DFT results

According to vdW-DF-C09, tetragonal AgH4MoNS4 [I-4, no. 82] has an average volume per atom of 15.5 Å3/atom. At the PET-OMat-S (machine-learned potential) level, orthorhombic Mg3O4Zn [Pmm2, no. 25] shows an average volume per atom of 11.5 Å3/atom. At the SCAN+rVV10 level, tetragonal CaCuFTe [P4/nmm, no. 129] shows an average volume per atom of 18.5 Å3/atom. At the BEEF-vdW level, orthorhombic Mo2NiRh [Pmmm, no. 47] shows an average volume per atom of 14.1 Å3/atom. According to r²SCAN+D3(BJ)-ATM, orthorhombic GeSi3Ta4Zr4 [Amm2, no. 38] has an average volume per atom of 18.1 Å3/atom. According to SCAN, TiTaAu [P4/nmm] has an average volume per atom of 16.8 Å3/atom. As measured, unstrained Cu2O (Pn-3m) has a volume of 12.96 Å³/atom (diffraction). According to DFT (r2SCAN), cuprite Cu2O (+1.5% biaxial strain in the (111) plane) has an average volume per atom of 12.9 Å3/atom. At the HISS level, ZnCrP2O7 [P1] shows an average volume per atom of 11.2 Å3/atom. At the PET-MAD-S 1.6 (machine-learned potential) level, tetragonal Al2AsP [P-4m2, no. 115] (-1.2% uniaxial strain along [001]) shows an average volume per atom of 21.6 Å3/atom. According to MACE-MPA-0 (machine-learned potential), trigonal CsLaMo2O8 [P-3m1, no. 164] has an average volume per atom of 24.4 Å3/atom. At the DFT-LDA level, trigonal AsH2O6PZr [P3m1, no. 156] shows an average volume per atom of 12.4 Å3/atom. According to DFT (PBEsol), trigonal C4HfSi2Ta [P3m1, no. 156] has an average volume per atom of 12.5 Å3/atom. According to optB88-vdW, cubic GePtTe [P2_13, no. 198] has an average volume per atom of 22.0 Å3/atom. At the DFT (r2SCAN) level, tetragonal Mo2Ta2W [I4mm, no. 107] shows an average volume per atom of 16.5 Å3/atom. According to HSE06+D3(BJ), CdI2-type HfSe2 has an average volume per atom of 23.4 Å3/atom. At the PET-OMAD-S (machine-learned potential) level, TlPS2TeSe [P1] shows an average volume per atom of 27.8 Å3/atom.